Computed values

| formula | symmetry | system | expt. | functional | remark | result |
|---|---|---|---|---|---|---|
| Cu3KCsRbP2 | R-3m | 2 + 2 superlattice | - | DFT-HSE06 | - | average electron effective mass 0.48 m0 |
| Mn2WVTa4 | P4/mmm | 2 + 2 superlattice | - | DFT-PBEsol | - | formation energy from the elements -0.14 eV/atom |
| SnAt2 | - | sheet, two layers, turned 180°, At over At | - | DFT-HSE06 | - | calculated minimum direct band gap 2.232 eV |
| MoAsP | Pca21 | 2 + 2 superlattice | - | DFT-r2SCAN | - | formation energy from the elements -0.38 eV/atom |
| PtCoRuV | Pmmm | - | - | DFT-r2SCAN | - | mass density 13.09 g/cm³; average nearest-neighbor distance ⟨dNN⟩ 2.582 angstrom; lattice parameter along the a axis 3.613 angstrom; length of lattice vector b 3.689 angstrom; cell length c 3.865 angstrom; mean Co–neighbor distance (12 nearest neighbors) 2.633 angstrom |
| TiCo2Rh | P4/mmm | - | - | DFT-r2SCAN | - | Debye temperature from elastic constants 537.3 K |
| In3AuPd | P2/m | 1 + 1 superlattice | - | DFT-r2SCAN | - | mean Pd–neighbor distance (11 nearest neighbors) 2.943 angstrom; mean Au–neighbor distance (11 nearest neighbors) 3.001 angstrom |
| Co4NbLu | F-43m | - | - | DFT-r2SCAN | - | calculated Eg 0.00 eV |
| GaPt2V | P63/mmc | - | - | WC | doubtful: it includes the strain energy of another functional's geometry | formation energy from the elements -0.41 eV/atom |
| Pd2FeMg | Pmmm | - | - | MS-PBEl | not the ground state | calculated Eg 0.00 eV |
| α-Ta2C | - | - | volume = 13.77 Å³/atom (293 K, diffraction) | MACE-MPA-0 (machine-learned potential) | - | cell volume per atom 13.8 Å^3/atom |
| Cu2PbO3 | Pmmn | - | - | DFT (LDA) | doubtful: it includes the strain energy of another functional's geometry | formation energy from the elements -0.80 eV/atom |